First-principles data

Within PBEsol, tetragonal LaOBr in P4/nmm (0.5 GPa) is found to have a theoretical band gap of 3.6 eV. In the lab, LaOBr (P4/nmm) at ambient pressure shows an optical gap of 5.35 eV (powder, diffuse reflectance edge). tetragonal VHfCN in P4/nmm was studied in HSE06, where its theoretical band gap equals 0.0 eV. Within HSE06, alpha-ZnCl$_2$ is found to have a theoretical band gap of 5.7 eV. Ta3NbCo4Ge4 in P-43m (+0.5% uniaxial strain along [110]) was studied in HSE12, where its theoretical band gap equals 1.9 eV. Within HSE06, rhombohedral Ga$_3$Al$_5$As$_8$ in R3m (same cell size and shape as Ga$_3$Al$_5$P$_8$) is found to have a theoretical band gap of 1.8 eV. orthorhombic Ge$_8$SSe$_6$Te in Cmmm was studied in r2SCAN, where its theoretical band gap equals 0.0 eV. cubic Ba$_2$InAsO$_6$ in Fm$\bar{3}$m was studied in HISS+SOC, where its theoretical band gap equals 3.0 eV. tetragonal Ba$_3$LaC$_4$ in I4/mmm was studied in r2SCAN, where its theoretical band gap equals 0.0 eV. Within DD-RSH-CAM, hexagonal CsKLa$_2$O$_4$ in P$\bar{6}$m2 is found to have a theoretical band gap of 5.7 eV. tetragonal Sc$_2$RhPt in P4/mmm was studied in r²SCAN-L, where its theoretical band gap equals 0.0 eV. Mg2Zn3Te5 in I-4m2 (-0.75% uniaxial strain along [110]) was studied in r2SCAN, where its theoretical band gap equals 2.0 eV. tetragonal V$_7$Cr in I4/mmm was studied in OFR2, where its theoretical band gap equals 0.0 eV. tetragonal RePd$_8$ in I4/mmm was studied in AM05, where its theoretical band gap equals 0.0 eV. Within HSE06, BiTe3 in P4/mmm is found to have a theoretical band gap of 0.0 eV. Within r²SCAN+rVV10, rhombohedral PbSnTe$_2$ in R3m is found to have a theoretical band gap of 0.3 eV. monoclinic Sc$_6$SbAs$_2$Se$_3$ in C2/m was studied in r2SCAN, where its theoretical band gap equals 0.0 eV. Within rVV10, monoclinic SnGe$_3$O$_4$ in Pm is found to have a theoretical band gap of 1.2 eV. orthorhombic Mg$_3$Hf$_3$NiPd$_5$ in Cmm2 was studied in vdW-DF3-opt2, where its theoretical band gap equals 0.0 eV. monoclinic Si$_2$GeSn in Cm was studied in HSE12s, where its theoretical band gap equals 0.3 eV. Within LDA, trigonal S in P3$_2$21 (remark: doubtful: it relaxed to a cell whose proportions differ from the given one's by over 8%) is found to have a theoretical band gap of 1.6 eV. Measurements on S (Fddd) find a band gap of 2.65 eV (298 K). MnCrAlB2 in C2/m was studied in LDA, where its theoretical band gap equals 0.0 eV. Within rSCAN, cubic Y$_2$ZnAl in Fm$\bar{3}$m is found to have a theoretical band gap of 0.0 eV. Within DD-r²SCANH, tetragonal K$_2$MgGeO$_4$ in I$\bar{4}$ is found to have a theoretical band gap of 7.7 eV. tetragonal Li$_2$ZnBr$_4$ in P$\bar{4}$2m was studied in SG4, where its theoretical band gap equals 3.7 eV.